Computed values

[PBEsol] Y3Ru (Pnma), -2% biaxial strain in the (001) plane: volume per atom = 25.1 Å3/atom
[GFN1-xTB (tight binding)] ordered In0.375Ga0.375Al0.25N (Cm): volume per atom = 14.4 Å3/atom
[PBE] CsCl-type YZn: volume per atom = 22.8 Å3/atom [lab value: volume 22.90 Å³/atom (diffraction)]
[PBE] CdPbSeTe (P3m1): volume per atom = 37.6 Å3/atom
[SevenNet-0 (machine-learned potential)] CoNiB (Fmmm), -1.2% biaxial strain in the (100) plane: volume per atom = 8.6 Å3/atom
[PBE] RuIr (P-6m2), -2% biaxial strain in the (0001) plane: volume per atom = 13.7 Å3/atom
[CHGNet 0.3.0 (machine-learned potential)] ordered Cs0.25K0.75Cl (Pm-3m), +0.8% biaxial strain in the (001) plane: volume per atom = 35.8 Å3/atom
[PBEsol] chalcopyrite CdSnAs2: volume per atom = 28.0 Å3/atom
[PBE] Ti2PtPdSi4 (Pm), at 7.5 GPa: volume per atom = 14.2 Å3/atom
[PET-OMat-S (machine-learned potential)] CsCl-type ZrPt: volume per atom = 18.9 Å3/atom [lab value: volume 18.13 Å³/atom (diffraction)]
[MACE-MPA-0 (machine-learned potential)] ordered Sn0.125Ge0.875 (R3m), +3% biaxial strain in the (0001) plane: volume per atom = 25.8 Å3/atom
[PBE] SnPSe3 (P21/c), -3% uniaxial strain along [100]: volume per atom = 26.9 Å3/atom [lab value: unstrained SnPSe3 (P21/c): volume 25.25 Å³/atom (diffraction)]
[PBE+D3(BJ)] β-Ga2O3 (C2/m): volume per atom = 10.9 Å3/atom [lab value: volume 10.44 Å³/atom (273 K, diffraction)]
[r2SCAN+D4] hexagonal La2O3 (P-3m1), +0.75% biaxial strain in the (10-10) plane: volume per atom = 16.3 Å3/atom [lab value: unstrained La2O3 (Ia-3): volume 18.62 Å³/atom (diffraction)]
[PBEsol] InGaN2 (P3m1), -1% biaxial strain in the (0001) plane: volume per atom = 13.2 Å3/atom
[r2SCAN] ordered Ge2Sn0.5Si0.5N4 (R3m), +1% biaxial strain in the (0001) plane: volume per atom = 10.3 Å3/atom